When Ca₂ScSbO₆ [P2₁/c, no. 14] is calculated with r2SCAN, the theoretical density is 4.68 g cm⁻³, the energy relative to competing phases is -54 meV per atom and the energy of cohesion is 5.74 eV atom⁻¹.
We ran r2SCAN+U on NiGeO₂ [P2₁, no. 4] and found that its computed band gap E_g is 1.59 eV.
When lithium manganese orthosilicate [Pmn2₁, no. 31] is calculated with the RPA on the spins' coupling (on r2SCAN+U's orbitals) (remark: too small to rank the orders), the E_AFM − E_FM (RPA) is -4 meV per magnetic atom.
When the (11-20) facet of δ-Ni₂Al₃ (spin polarization neglected) is calculated with r2SCAN, the surface formation energy is 1.88 J/m^2.
We ran r2SCAN on the (2 1 0) facet of epsilon-iron monosilicide [P2₁3, no. 198] and found that its work function is 4.72 eV.
When Mn4Al11 (P-1) is measured, the formation enthalpy is -318.1 kJ/mol, or -0.2198 eV/atom. When low-temperature Mn₄Al₁₁ is calculated with r2SCAN, the heat of formation is -0.22 eV atom⁻¹.
When perovskite thulium nickelate [Pnma, no. 62] is calculated with r2SCAN+DMFT at 600 K (remark: 4f levels left out), the relative spectral weight of the magnetic ions at the poorer edge of that gap is 11 %.
When MoCr₂₂C₆ [Fm-3m, no. 225] is calculated with r2SCAN, the theoretical density is 7.08 g cm⁻³, the energy relative to competing phases is 128 meV per atom, the energy of cohesion is 4.30 eV atom⁻¹ and the density of states at the Fermi level is 0.60 per eV per atom.
When Gd3ReO7 [Cmcm] is calculated with r2SCAN (remark: the magnetic order is undecided), the magnetic moment is 0.00 μB per atom.
When the (1 0 0) facet of MgPt₂Si₂ [P2₁/m, no. 11] is calculated with r2SCAN, the work function is 3.34 eV.
When MgP₂ [Pna2₁, no. 33] is calculated with AFQMC on cohesion (with the RPA's size correction), the cohesive energy from auxiliary-field quantum Monte Carlo is 3.33 eV atom⁻¹ and the correlation fraction of the cohesive energy (E_coh^corr/E_coh) is 48 %.
When Sc4Fe3Ga16 [P4/mmm] is calculated with r2SCAN+DMFT at 600 K with a fixed double counting, paramagnetic, the band gap of the paramagnetic state from DMFT is 0.0 eV, the DMFT quasiparticle mass enhancement m*/m_b is 1.42, the linear specific-heat coefficient γ (DMFT, per f.u.) is 52.5 mJ/(mol K²), the largest instantaneous local magnetic moment along one axis from DMFT is 1.81 μB and the largest long-lived local moment of the paramagnet along a single axis from dynamical mean-field theory is 0.69 μB.
Experimentally, CaF2 (Fm-3m) has a band gap of 12.1 eV. When cubic calcium fluoride is calculated with HSE06, the computed band gap E_g is 9.53 eV.
We ran r2SCAN+U on Ni₂V₄O₉ [Cc, no. 9] and found that its mean atomic volume is 9.9 Å^3/atom.
We ran r2SCAN with independent particles and HSE06's gap, at long wavelengths on orthorhombic calcium hafnate [Pnma, no. 62] (gap: HSE06, wavelength: 257, thickness: 500) and found that its static refractive index in the independent-particle approximation is 1.95 and its IPA birefringence Δn(0) in the static limit is 0.015.
We ran r2SCAN+rVV10 on InSiAs [Imm2, no. 44] and found that its G-modulus is 38 GPa and its Young's modulus (Y) is 95 GPa.